Compound, Space group, System, expt., Functional, Remark, ω_max(Γ) [cm⁻¹]
TiNi3GeSi3, "Pm, monoclinic", -, -, MACE-MPA-0 (machine-learned potential), without LO-TO splitting, 350
2H-AgGaO2, P63/mmc, -2.4% biaxial strain in the (0001) plane, "unstrained AgGaO2 (3-layer polytype, R-3m): highest zone-centre phonon = 674 cm⁻¹ (powder, Raman)", PET-MAD-S 1.6+D3(BJ) (machine-learned potential), without LO-TO splitting, 701
TiAl (titanium aluminide), "P-6m2, hexagonal", at 12 GPa, -, SevenNet-0 (machine-learned potential), without LO-TO splitting, 292
ThAu2, P6/mmm, at 4.5 GPa, -, PBEsol, without LO-TO splitting, 154
SiGe, I-4m2, "-2.4% biaxial strain in the (001) plane, other dimensions held", "Si0.5Ge0.5 (diamond-type random alloy, Fd-3m): highest zone-centre phonon = 490 cm⁻¹ (film, 300 K, Raman scattering)", PBEsol, without LO-TO splitting, 498
NaCl-type strontium selenide, -, -, zone-centre TO phonon = 141 cm⁻¹, rev-vdW-DF2, without LO-TO splitting, 134
ZnCdO2, "P4/mmm, tetragonal", +2.4% biaxial strain in the (100) plane, -, MACE-MPA-0 (machine-learned potential), without LO-TO splitting, 406
trigonal Te, P3121, -1% biaxial strain in the (0001) plane, "unstrained Te (hexagonal (trigonal) tellurium, P3121): highest zone-centre phonon = 141.1 cm⁻¹ (Raman)", PBEsol+D3(BJ), without LO-TO splitting, 126
TiNiAl2, "I4/mmm, tetragonal", -, -, SevenNet-0 (machine-learned potential), without LO-TO splitting, 258
WO3, Cmcm, "-3% uniaxial strain along [100], other dimensions held", -, MACE-MPA-0 (machine-learned potential), without LO-TO splitting, 877
InAlSb2, P-4m2, "-2.25% biaxial strain in the (001) plane, other dimensions held", -, PBEsol, without LO-TO splitting, 326
NaLi2F3, P2/m, -, -, PET-MAD-S 1.6 (machine-learned potential), without LO-TO splitting, 539
CuAgCl2, "P4/mmm, tetragonal", on the lattice of NaAgCl2, -, PBEsol, without LO-TO splitting, 170
ScBi2FeO6, "R3, rhombohedral", -, -, PET-OMat-S (machine-learned potential), without LO-TO splitting, 632
Pb3C2Ge, Cm, -, -, MACE-MPA-0 (machine-learned potential), without LO-TO splitting, 416
Cs2InSbBrCl5, "I4mm, tetragonal", -, -, PET-OMat-S (machine-learned potential), without LO-TO splitting, 228
InGa2As2Sb, "Imm2, orthorhombic", -, -, PET-OMat-S (machine-learned potential), without LO-TO splitting, 240
wurtzite cadmium selenide, -, -, -, PBE, without LO-TO splitting, 173
ZrGeTe, P4/nmm, -, -, r2SCAN, without LO-TO splitting, 241
NiSi, Pmmn, -, "NiSi (Pnma): highest zone-centre phonon = 398 cm⁻¹ (film, Raman scattering at room temperature)", PET-OMat-S (machine-learned potential), without LO-TO splitting, 411
GaSe (gallium selenide), -, "nanosheet, +1.5% uniaxial strain in its plane, at right angles to a shortest lattice vector", -, r2SCAN+D3(BJ)-ATM, without LO-TO splitting, 308
BiTeCl (bismuth tellurochloride), -, "nanosheet, -0.8% uniaxial strain along a shortest lattice vector", -, PBEsol, without LO-TO splitting, 194
CdGeNP, "P3m1, trigonal", -, -, PBE, without LO-TO splitting, 686
BNbC2, "P6_3mc, hexagonal", -, -, RPBE, without LO-TO splitting, 835
Ga3AlAs4, "P3m1, trigonal", +0.75% uniaxial strain along [0001], -, PBEsol, without LO-TO splitting, 360
TiMoN2, "P4/mmm, tetragonal", -, -, MACE-MPA-0 (machine-learned potential), without LO-TO splitting, 424
BaSrZr2O6, R3m, -, -, rigid-ion Morse (force field), doubtful; without LO-TO splitting, 956
Mn2ZrGeO6, "R3, rhombohedral", -, -, MACE-MPA-0 (machine-learned potential), without LO-TO splitting, 682
TiAu2, "I4/mmm, tetragonal", "+1.6% biaxial strain in the (001) plane, other dimensions held", -, MACE-MPA-0 (machine-learned potential), without LO-TO splitting, 192
YReRh2Si2, Cmmm, -, -, PET-OMat-S (machine-learned potential), without LO-TO splitting, 437
Sn2GeSi, "P-4m2, tetragonal", -, -, PBE+D3, without LO-TO splitting, 318
Ba3Hf3Al2C2, "P-4m2, tetragonal", -, -, SevenNet-l3i5 (machine-learned potential), doubtful: it relaxed to a cell whose proportions differ from the given one's by over 8%; without LO-TO splitting, 571